compound; space group; functional; result; experimental value
RbPbSb; Imm2, No. 44; r2SCAN; electronic part of the relative permittivity (εel) 17.45; -
mercury(I) bromide; I4/mmm, No. 139; r2SCAN; electronic part of the relative permittivity (εel) 5.82; -
AlPO4; C222; r2SCAN; "electronic part of the relative permittivity (εel) 1.69; min. optical phonon freq. (Γ point) 19 cm^-1; frequency of the highest optical mode at the Γ point (LO–TO splitting included) 1274 cm^-1"; AlPO4 (P3221): electronic permittivity 2.32 (in the basal plane, optical value quoted from Weber's handbook)
SrB4O7; C2; r2SCAN; "electronic part of the relative permittivity (εel) 3.02; min. optical phonon freq. (Γ point) 118 cm^-1; frequency of the highest optical mode at the Γ point (LO–TO splitting included) 1339 cm^-1"; -
Rb2Sr(O2)2; I-42d; r2SCAN; "electronic part of the relative permittivity (εel) 2.66; min. optical phonon freq. (Γ point) 62 cm^-1; frequency of the highest optical mode at the Γ point (LO–TO splitting included) 829 cm^-1"; -
Ca3O(CN2)2; P-3m1, No. 164; r2SCAN; "electronic part of the relative permittivity (εel) 3.31; min. optical phonon freq. (Γ point) 31 cm^-1; frequency of the highest optical mode at the Γ point (LO–TO splitting included) 2243 cm^-1"; -
strontium metaniobate; P6_3/mcm, No. 193; r2SCAN; "electronic part of the relative permittivity (εel) 4.10; min. optical phonon freq. (Γ point) -103 cm^-1; frequency of the highest optical mode at the Γ point (LO–TO splitting included) 743 cm^-1"; -
lithium strontium vanadate; Cc, No. 9; r2SCAN; electronic part of the relative permittivity (εel) 3.24; -
1T'''-molybdenum(IV) sulfide; -; r2SCAN; electronic part of the relative permittivity (εel) 18.30; MoS2 (2H, P63/mmc): electronic permittivity 15.2 (in the basal plane, 298 K, Lorentz oscillator reflectance fit)
BaPa2O6; P-3m1, No. 164; r2SCAN; "electronic part of the relative permittivity (εel) 4.84; min. optical phonon freq. (Γ point) 87 cm^-1; frequency of the highest optical mode at the Γ point (LO–TO splitting included) 715 cm^-1"; -
Ca2Zr3O8; Pm, No. 6; r2SCAN; "electronic part of the relative permittivity (εel) 4.32; min. optical phonon freq. (Γ point) 68 cm^-1; frequency of the highest optical mode at the Γ point (LO–TO splitting included) 779 cm^-1"; -
dolomite CaMg(CO3)2; R-3; HSE06; "electronic part of the relative permittivity (εel) 2.57; min. optical phonon freq. (Γ point) 159 cm^-1; frequency of the highest optical mode at the Γ point (LO–TO splitting included) 1627 cm^-1"; -
CoO(OH); Pmn21; r2SCAN; electronic part of the relative permittivity (εel) 8.66; -
NaTlF4; I4_1/amd, No. 141; r2SCAN; "electronic part of the relative permittivity (εel) 2.73; min. optical phonon freq. (Γ point) 54 cm^-1; frequency of the highest optical mode at the Γ point (LO–TO splitting included) 448 cm^-1"; -
PbNb(BF4)F6; P1; r2SCAN; electronic part of the relative permittivity (εel) 2.39; -
CsSrTeCl; P4/nmm, No. 129; r2SCAN; "electronic part of the relative permittivity (εel) 3.70; min. optical phonon freq. (Γ point) 25 cm^-1; frequency of the highest optical mode at the Γ point (LO–TO splitting included) 165 cm^-1"; -
LiNbO3-type manganese(II) titanate; -; PBE+U; "electronic part of the relative permittivity (εel) 5.88; min. optical phonon freq. (Γ point) 150 cm^-1; frequency of the highest optical mode at the Γ point (LO–TO splitting included) 749 cm^-1"; -
Lu2Zr3O9; P1, No. 1; r2SCAN; "electronic part of the relative permittivity (εel) 4.54; min. optical phonon freq. (Γ point) 75 cm^-1; frequency of the highest optical mode at the Γ point (LO–TO splitting included) 713 cm^-1"; -
Pb2ThO4; P4/nmm, No. 129; r2SCAN; electronic part of the relative permittivity (εel) 5.48; -
beta-lutetium borate; -; r2SCAN; electronic part of the relative permittivity (εel) 3.27; -
lithium magnesium orthosilicate; I-42m, No. 121; r2SCAN; "electronic part of the relative permittivity (εel) 2.62; min. optical phonon freq. (Γ point) 280 cm^-1; frequency of the highest optical mode at the Γ point (LO–TO splitting included) 1001 cm^-1"; -
Ca2NiSbO6; P-1, No. 2; PBEsol+U; "electronic part of the relative permittivity (εel) 9.85; min. optical phonon freq. (Γ point) 97 cm^-1; frequency of the highest optical mode at the Γ point (LO–TO splitting included) 656 cm^-1"; -
Si3O5(OH)2; C2; r2SCAN; electronic part of the relative permittivity (εel) 2.30; -
Ca2BN2(N3); R-3m, No. 166; r2SCAN; "electronic part of the relative permittivity (εel) 3.23; min. optical phonon freq. (Γ point) 41 cm^-1; frequency of the highest optical mode at the Γ point (LO–TO splitting included) 2247 cm^-1"; -
lanthanum cobalt oxide; P-1, No. 2; PBEsol+U; "electronic part of the relative permittivity (εel) 9.29; min. optical phonon freq. (Γ point) 77 cm^-1; frequency of the highest optical mode at the Γ point (LO–TO splitting included) 672 cm^-1"; -
beryllium carbide; Fm-3m, No. 225; r2SCAN; electronic part of the relative permittivity (εel) 6.57; -
K2Sr(O2)2; Ibam, No. 72; r2SCAN; "electronic part of the relative permittivity (εel) 2.63; min. optical phonon freq. (Γ point) 48 cm^-1; frequency of the highest optical mode at the Γ point (LO–TO splitting included) 834 cm^-1"; -
phospham; P1, No. 1; r2SCAN; "electronic part of the relative permittivity (εel) 2.60; min. optical phonon freq. (Γ point) 116 cm^-1; frequency of the highest optical mode at the Γ point (LO–TO splitting included) 3531 cm^-1"; -
tetragonal MnV2O4; I4_1/a, No. 88; PBEsol+U; "electronic part of the relative permittivity (εel) 5.79; min. optical phonon freq. (Γ point) 158 cm^-1; frequency of the highest optical mode at the Γ point (LO–TO splitting included) 660 cm^-1"; -
KScP2O7; P312; r2SCAN; "electronic part of the relative permittivity (εel) 2.73; min. optical phonon freq. (Γ point) 75 cm^-1; frequency of the highest optical mode at the Γ point (LO–TO splitting included) 1220 cm^-1"; -
Ba2BC2N2(CN); Cm; r2SCAN; "electronic part of the relative permittivity (εel) 5.25; min. optical phonon freq. (Γ point) -8 cm^-1; frequency of the highest optical mode at the Γ point (LO–TO splitting included) 2122 cm^-1"; -
merwinite (tricalcium magnesium disilicate); -; r2SCAN; "electronic part of the relative permittivity (εel) 3.04; min. optical phonon freq. (Γ point) 42 cm^-1; frequency of the highest optical mode at the Γ point (LO–TO splitting included) 1076 cm^-1"; -